Calculated properties

Task: estimate the r²SCAN+rVV10 result for tetragonal Ga₄Mg₂Ge (I4/mmm).
Answer: net spin moment 0.00 μB per atom

Task: estimate the r2SCAN result for monoclinic Zn₂Hf₄O (C2/m).
Answer: crystallographic density Dx 12.16 g/cm³, E_hull (compound itself excluded from the hull) 45 meV/atom, cohesion energy 5.40 eV per atom and D(EF) 0.63 per eV per atom

Task: estimate the r2SCAN result for the (001) surface of Sr2CaTi3O9 (P4/mmm).
Answer: surface formation energy 1.21 J/m²

Q: What does r²SCAN+rVV10 give for monoclinic InIrBa₃ (P2₁/c)?
A: The net spin moment is 0.00 μB per atom.

Q: What does r2SCAN give for the V_O⁰ defect in orthorhombic potassium zirconate (K₂ZrO₃) (Pnma)?
A: The change in total supercell magnetisation on introducing a vacancy is 0.00 μB.

Experiment gives InSe (layered bulk crystal, polytype not specified, R3m) a band gap of 1.35 eV (optical transmission).
Task: estimate the HSE06 result for InSe (I4/mmm).
Answer: calculated bandgap 0.09 eV

Q: What does HSE06 give for cubic HgEr₂S₄ (Fd3̄m) (remark: 4f levels left out)?
A: The calculated direct band gap is 1.20 eV and the calculated band gap including spin-orbit coupling is 1.16 eV.

Q: What does r2SCAN give for the (112̄) face of triclinic Bi₃Sr₅O₁₂ (P1̄)?
A: The surface formation energy is 0.87 J/m².

In the lab, K3BP2 (monoclinic) shows a density of 1.802 g/cm³ (single crystal, X-ray density).
Task: estimate the r²SCAN+rVV10 result for monoclinic K₃BP₂ (C2/c).
Answer: crystallographic density Dx 1.86 g/cm³, E_hull (compound itself excluded from the hull) -90 meV/atom and cohesion energy 3.24 eV per atom

Q: What does r²SCAN+rVV10 give for cubic In₃₁ZrSb₃₂ (P4̄3m)?
A: The heat of formation is -0.19 eV per atom.

Task: estimate the r²SCAN+U result for monoclinic V₄BaO₈ (C2/m).
Answer: energy to create one oxygen vacancy on a crystal facet 4.34 eV

Q: What does vdW-DF-cx give for trigonal SbTe₂ (P3̄m1)?
A: The cell volume per atom is 31.1 Å³/atom.

Task: estimate the r2SCAN result for the (001) surface of Ni4Si (Cmmm).
Answer: surface formation energy 2.48 J/m²

Q: What does r²SCAN+rVV10 give for tetragonal SnCdLi₂Te₄ (I4̄)?
A: The B0 is 27 GPa.

Q: What does BEEF-vdW, on RPBE's structures give for the (001) face of tetragonal CrBaN₂ (P4/nmm) (slab: large)?
A: The BEEF-vdW oxygen adsorption energy E_ads is -0.44 eV.

Task: estimate the r2SCAN result for interstitial Ga in Ti2GeSi3 (Pmmn) (remark: with one Si atom pushed out of its site, with the framework broken).
Answer: binding energy of a single interstitial Ga atom -4.07 eV

Q: What does PBEsol give for hexagonal AuScGe (P6₃mc)?
A: The crystallographic density Dx is 9.57 g/cm³, the E_hull (compound itself excluded from the hull) is -41 meV/atom and the D(EF) is 0.21 per eV per atom.

Task: estimate the r²SCAN+rVV10 result for monoclinic In₂Te₂S (Cc).
Answer: cell volume per atom 32.3 Å³/atom

Q: What does r²SCAN+U+rVV10, for its lowest face give for Mn7As10O18Cl8 (P-1)?
A: The γs is 0.13 J/m² and the ionisation energy (IE) for this crystal face is 5.97 eV.

Task: estimate the r2SCAN result for tetragonal InRuY₂ (P4/mmm).
Answer: E_surf for the lowest-energy termination of the most easily formed face 0.72 J/m² and Φ (lowest-energy face, lowest-energy termination) 2.94 eV

Task: estimate the r2SCAN result for Sc8ReAu2 (C2/m).
Answer: net spin moment 0.00 μB per atom

Q: What does r²SCAN+rVV10 give for the (111) face of rock-salt ytterbium monoxide?
A: The surface formation energy is 2.18 J/m².

Q: What does the study of adsorption in HSE06+D4 (starting from r²SCAN's structures) give for the (001) face of triclinic calcium pyrovanadate (Ca₂V₂O₇) (P1̄) (slab: large)?
A: The HSE06-D4 adsorption energy of H₂O is -0.86 eV.

Task: estimate the r²SCAN, against HSE06's band edges result for Zn on Si's site in 8H-SiC (P63mc).
Answer: acceptor CTL w.r.t. VBM 0.98 eV and deepest defect level measured from the nearest band edge 1.13 eV